In$_2$NP in Pmc2$_1$ by PBE → Debye temperature from elastic constants 313.8 K
AgCo$_4$Rh in P$\bar{6}$, +4.5% biaxial strain in the (10-10) plane by PBE → volume 13.5 Å³/atom
MoSi$_4$W in Cmme, +2% biaxial strain in the (010) plane, other dimensions held by WC → calculated band gap 0.00 eV
NaLaHf2O6 in P4/mmm by r2SCAN → calculated band gap 4.17 eV
As$_2$In$_3$P in I$\bar{4}$m2 by HSE06 → calculated lowest direct band-gap energy E$_{dir}$ 0.741 eV; vs experiment: As2In3P (alloy, F-43m): band gap = 0.7 eV (0 K, transmission edge and photoluminescence)
ZrTiVN3 in P-3m1, P-3m1 order with 33% unlike pairs by optB88-vdW (remark: doubtful: it includes the strain energy of another functional's geometry) → ΔH$_f$ -1.64 eV per atom
Nb2TiVO8 in C2/m, +3% shear strain between [010] and [001] by PBE → average nearest-neighbour interatomic distance 2.000 Å, shortest bond length from Nb to its first coordination sphere 2.003 Å, longest center-to-vertex distance in the Nb coordination polyhedron 2.032 Å
PS$_3$Ti in C2/m by rev-vdW-DF2 → DOS within ~0.2 eV of E$_F$ 0.592 states/eV per atom